Calculated properties

Compound	Space group	System	observed	Theory	Remark	Calculated E_g (direct) [eV]
CsAsF6 (cesium hexafluoroarsenate)	#148	-	-	DFT-LDA	-	5.131
beta-Y2Si2O7	C2/m	-	-	PBEsol0	-	7.133
ScTaO4 (scandium tantalate)	#65	with the lattice vectors of YTaO4	-	r2SCAN0	-	5.115
Ge3S2Se	#164	-	-	PBE0@PBE	doubtful: the step to a band edge, which was taken from another method's bands, may not hold here	0.296
LaTiBiO6	#149	-	-	GW (G0W0 from PBE)	-	2.972
SnGeSi6	Pm	-0.75% uniaxial strain along [010]	-	HSE	doubtful: the step to a band edge, which was taken from another method's bands, may not hold here	0.839
ScGe2SbTe5	#156	-	-	PBE0	-	1.306
MgCdZn2Se4	#6	-	-	PBE0@PBE	-	2.982
alpha-cristobalite silica	#92	-	SiO2 (P42/mnm): optical gap = 8.75 eV (single crystal, 290 K, optical absorption threshold)	DFT-LDA	-	5.409
SrBPF10	P-62m	-	-	PBE0@PBE	-	10.52
Ga4InN5	R-3m	-0.5% biaxial strain in the (0001) plane	In0.20Ga0.80N (alloy, P63mc): band gap = 2.4 eV (film, 298 K, n-type, corrected for Fermi energy using interpolated electron mass, resonant Raman scattering)	HSEsol	-	2.186
H2Mg2SiO5	#44	(001)-plane biaxial strain: +2%	-	HSE06@PBE	-	6.438
TiSiC2	#156	-	-	DFT-LDA	-	1.279
InGaP2	#156	-	Ga0.5In0.5P (alloy, F-43m): band gap = 1.98 eV	GW (G0W0 from PBE)	-	1.383
HLuO2	#31	-	-	optB86b-vdW	-	4.442
CuGaPCl	I212121	-1.5% biaxial strain in the (001) plane	-	GLLB-SC	-	2.037
Ruddlesden–Popper Li2SrNb2O7	#63	(001)-plane biaxial strain: -0.75%	-	GGA-PBE	-	1.841
Mg2CdZnO4	#156	[1-100]–[0001] shear strain: +2.25%	-	GW (G0W0 from PBE)	-	2.064
ZrTi3O8	#21	(010)-plane biaxial strain: +0.8%	-	HSE03	-	3.413
Zr2N2S	#194	-	-	HSE06@PBE	-	2.792
InAlAsSb	#25	with the lattice vectors of GaAlAsSb	-	GGA-PBEsol	-	0.482
wurtzite MgTe	P63mc	-	band gap = 3.49 eV (β, wurtzite, direct)	HSE06@PBE	-	3.292
Zn3SeTe2	I-4m2	-	-	B3LYP	-	2.380
HfZrTiSe6	-	two-dimensional (2D) nanosheet	-	WC	doubtful: the gap is so narrow that the bands may be crossed or inverted	0.565
In8Te2Se3S3	#6	(001)-plane biaxial strain: +0.5%	-	PBEsol+D3(BJ)	-	0.317
tetragonal perovskite lead titanate	-	(110)-plane biaxial strain: -2%	-	PBE0	-	4.567
TiMoS4	#187	-	-	GFN1-xTB (tight binding)	doubtful: it relaxed to a cell whose proportions differ from the given one's by over 8%	0.503
InS (indium monosulfide)	#194	with the lattice vectors of InSe	unstrained InS (orthorhombic, Pnnm): smallest direct gap = 2.58 eV (single crystal, 10 K, optical absorption)	PBEsol+D3(BJ)	-	0.340
Na2LaYO4	C2/m	-	-	LDA (VWN)	-	3.999
gamma-Ge3N4	Fd-3m	-	-	HSE06@PBE	-	3.140
SnMgO2	#74	(001)-plane biaxial strain: +1%	-	vdW-DF-C09	-	1.575
Sc2GaAlN4	#8	(001)-plane biaxial strain: -3%	-	r2SCAN+rVV10	-	2.039